DFT results

Ruddlesden–Popper V<sub>3</sub>Sr<sub>4</sub>O<sub>10</sub> / DFT (r2SCAN) (remark: the magnetic order is undecided) / largest atomic moment: 0.86 μB / size of the spin polarisation at Fermi level: 98 %
Ni<sub>2</sub>CoFe<sub>4</sub> (20-25) (R-3m, no. 166) / DFT (r2SCAN) / surface energy: 2.6 J/m2
Be<sub>2</sub>Ni<sub>3</sub>Si (10-11) (P-3m1, no. 164), without spin polarization / DFT (r2SCAN) / work function: 4.7 eV
Ba2V2O5 (P4/mmm) / DFT (r2SCAN) / shear modulus: 64 GPa / Young's modulus: 165 GPa
Cs3MgTiBr9 (P6322), wavelength: 589 / hybrid DFT (HSE06) / refractive index at 589 nm on HSE06's bands: 2.00 / birefringence at 589 nm on HSE06's bands: 0.019
zinc-blende CdSe (F-43m), (211) surface / DFT (r2SCAN) / surface energy: 0.5 J/m2
Mg3Zn3Mn2Mo7ON14 (P3m1), temperature: 300 / Boltzmann equation in r²SCAN / mean width of the phonons, as a share of their frequency, at 300 K by the Boltzmann equation in r2SCAN: 0.95 % / share of the lattice thermal conductivity that is tunnelling between modes at 300 K by the Boltzmann equation in r2SCAN: 2.02 %
α-V<sub>2</sub>O<sub>5</sub> (Pmmn, no. 59) / r²SCAN+rVV10 / calculated least direct gap: 2.37 eV; vs measured: smallest direct gap 2.3 eV (powder, diffuse reflectance)
Ti<sub>4</sub>AuAgCa<sub>2</sub>O<sub>12</sub> (P4<sub>2</sub>/nmc, no. 137) / DFT (r2SCAN) / density: 5.77 g/cm³ / energy above competing phases: 47 meV/atom / cohesive energy: 5.89 eV/atom
BiDy<sub>2</sub>PrCs<sub>4</sub>SeS<sub>7</sub> (Cm, no. 8), gap: G0W0, wavelength: 193, period: 100, width: 30, height: 150 / Meep, on r²SCAN with the gap of G₀W₀@r²SCAN / wire-grid extinction ratio at 193 nm: 27.5 dB / wire-grid transmittance at 193 nm: 28 %
NbRbS<sub>2</sub> (P-6m2, no. 187) / r²SCAN+rVV10 / bulk modulus: 79 GPa
KCsCl (R3m, no. 160), spin-orbit: if heavy / phonons alone in r²SCAN, at 300 K / phonon-limited resistivity at 300 K in r2SCAN, with any correction for spin-orbit coupling: 15.99 μΩ cm / mean free path of electrons at 300 K in r2SCAN, with any correction for spin-orbit coupling: 35.7 nm
ordered Cd<sub>0.5</sub>Zn<sub>0.5</sub>GeAs<sub>2</sub> (I-4, no. 82) / Boltzmann equation in r²SCAN / share of the lattice thermal conductivity that is tunnelling between modes at 300 K by the Boltzmann equation in r2SCAN: 1.02 % / ratio of the best direction's lattice thermal conductivity to the worst's at 300 K by the Boltzmann equation in r2SCAN: 1.02 / lattice thermal conductivity in its worst direction at 300 K by the Boltzmann equation in r2SCAN: 10.10 W/(m K) / mean width of the phonons, as a share of their frequency, at 300 K by the Boltzmann equation in r2SCAN: 1.04 % / mean lattice thermal conductivity at 300 K by the Boltzmann equation in r2SCAN: 10.18 W/(m K)
CrAcO<sub>3</sub> (Pm-3m, no. 221) / DFT (r2SCAN) / formation energy: -3.2 eV/atom
Sc6Ti2O13 (Amm2) / r²SCAN, of the electrons alone, at long wavelengths / birefringence: 0.025 / refractive index: 2.061
ZnBe<sub>6</sub>Cu<sub>6</sub> (I4/mmm, no. 139) / r²SCAN, from the Fermi surface / mean plasma frequency: 8.32 eV
Sc2O3 (Pna21), (120) surface / DFT (r2SCAN) / surface energy: 1.5 J/m2
KNaP6 (P1), temperature: 300 / Boltzmann equation in PBEsol / mean width of the phonons, as a share of their frequency, at 300 K by the Boltzmann equation in PBEsol: 11.34 %
Bi<sub>2</sub>Sn<sub>2</sub>Pt<sub>2</sub>Ir<sub>3</sub>Hf<sub>4</sub>ScTe (Cm, no. 8) / DFT (r2SCAN) / volume: 22 Å³/atom
GaPtTi (P6<sub>3</sub>/mmc, no. 194) / DFT (r2SCAN) / formation energy: -0.9 eV/atom
ZrBaTeO<sub>6</sub> (P312, no. 149) / PBE0 / calculated least direct gap: 5.22 eV / calculated band gap with spin-orbit coupling: 5.22 eV / density: 5.16 g/cm³ / energy above competing phases: 4 meV/atom
AuPt<sub>2</sub>Sr<sub>2</sub> (Cmce, no. 64) / DFT (r2SCAN) / density: 10.57 g/cm³ / cohesive energy: 4.54 eV/atom / states at Fermi level: 0.432 per eV per atom
IrRhV<sub>2</sub> (Amm2, no. 38) / DFT (r2SCAN) / shear modulus: 115 GPa / Young's modulus: 301 GPa
CdP2 (I4122), temperature: 300 / Boltzmann equation in PET-MAD, on a structure that the potential relaxed and DFT didn't / mean lattice thermal conductivity at 300 K by the Boltzmann equation in a learned potential: 4.83 W/(m K) / lattice thermal conductivity in its best direction at 300 K by the Boltzmann equation in a learned potential: 6.52 W/(m K) / lattice thermal conductivity in its worst direction at 300 K by the Boltzmann equation in a learned potential: 3.98 W/(m K) / ratio of the best direction's lattice thermal conductivity to the worst's at 300 K by the Boltzmann equation in a learned potential: 1.64 / mean lattice thermal conductivity with one isotope of each element at 300 K by the Boltzmann equation in a learned potential: 4.91 W/(m K) / mean width of the phonons, as a share of their frequency, at 300 K by the Boltzmann equation in a learned potential: 1.94 %; vs measured: CdP2 (P43212): thermal conductivity 15 W/(m K) (single crystal, 300 K)